| formula | symmetry | case | experiment | method | a [Å] | lattice parameter b [Å] | lattice constant c [Å] | ρ_calc [g/cm3] | mean distance to the closest neighbouring atom [Å] | shortest B–neighbor distance in the first coordination shell [Å] |
|---|---|---|---|---|---|---|---|---|---|---|
| FeB | Pnma | +2.4% [010] uniaxial strain | FeB (Pnma): a = 5.501, b = 2.948, c = 4.06 Å (powder X-ray diffraction, on the paper's own axes); unstrained FeB (Pnma): density 6.75 g/cm³ | PBEsol | 5.231 | 3.011 | 3.939 | 7.135 | 1.960 | 1.821 |